Simulation summary

- Lu-Fe-Al compound Lu₂FeAl₃ (R-3m): r²SCAN formation energy -0.43 eV/atom
- Ca-Sn-Bi compound Ca₅Sn₂Bi (I4/mcm): r2SCAN+rVV10 formation energy -0.87 eV/atom
- platinum titanium nitride PtTi₃N₂ (P6₃/mmc): r²SCAN formation energy -1.58 eV/atom
- double perovskite dicesium sodium yttrium hexachloride: r2SCAN+rVV10 formation energy -2.54 eV/atom [experimental value: formation enthalpy = -2400 kJ/mol (ideal cryolite (elpasolite), cubic, single crystal, 298 K, solution calorimetry with thermochemical cycle)]
- In₁₅VSe₁₆S₈ (Cm): r2SCAN+rVV10 formation energy -0.62 eV/atom
- calcium selenogallate (Cccm): r²SCAN formation energy -1.17 eV/atom
- uranium tin oxide USnO (P4/nmm): HSE06+D3 formation energy -1.95 eV/atom
- Ca4Ag3Zn (Pmm2): r2SCAN+rVV10 formation energy -0.27 eV/atom
- Cu₅O₂(AsO₄)₂ (P-1): r2SCAN+U formation energy -1.08 eV/atom
- MgPt5P (P4/mmm): r²SCAN formation energy -0.64 eV/atom
- Y₁₂Bi₃PO₂₈ (C2/m): r2SCANh formation energy -3.08 eV/atom
- magnesium palladium fluoride MgPdF₆ (R-3): r2SCAN+rVV10 formation energy -2.39 eV/atom
- Sr-Cu-In compound Sr₂CuIn₃ (P3m1): r2SCAN+rVV10 formation energy -0.39 eV/atom
- Hf2AsP (P63/mmc): r²SCAN formation energy -1.23 eV/atom
- ordered Ga₀.₇₅Al₀.₂₅N₅O₁₄ (I-4), no spin: HSE06+D3 formation energy -0.42 eV/atom
- BaCd2O3 (Pmmn): HSE06 formation energy -1.56 eV/atom
- Mn-Co-Al compound Mn₂Co₃Al (Cmmm): r²SCAN formation energy -0.27 eV/atom
- defect pyrochlore PbTcO₃: r²SCAN formation energy -1.49 eV/atom
- PaSbO₅ (Cmce): r²SCAN formation energy -2.61 eV/atom
- ordered Mg₀.₈Hg₀.₂S (I-4): r²SCAN formation energy -1.36 eV/atom
- Ga24SnSi5O48 (P2/m): r2SCANh formation energy -2.23 eV/atom
- In₁₆O₂₁(BO₃) (P1), no spin: r²SCAN formation energy -1.77 eV/atom
- magnesium scandium gallium oxide Mg₈Sc₁₅GaO₃₂ (R-3m): r2SCAN0 formation energy -3.55 eV/atom
- beta-CsBiS₂ (P2₁/c): r2SCAN+rVV10 formation energy -0.91 eV/atom
- Zr2SiAs3 (P-4m2): r²SCAN formation energy -0.90 eV/atom
- Ga7AlSb8 (F-43m): HSE06 formation energy -0.25 eV/atom
- Ni4Si (I4/m): r²SCAN formation energy -0.29 eV/atom
- dolomite-type SrMg(CO₃)₂: r²SCAN formation energy -2.33 eV/atom
- lanthanum telluride La₂Te (I4/mmm): r2SCAN+rVV10 formation energy -1.24 eV/atom
- CsCl-type LiAg (Pm-3m): r²SCAN formation energy -0.16 eV/atom
- Mg7Ta16VO48 (Fmmm): HSE06 formation energy -2.96 eV/atom
- Mn-Rh-Zn compound MnRh₅Zn₆ (Immm): r²SCAN formation energy -0.45 eV/atom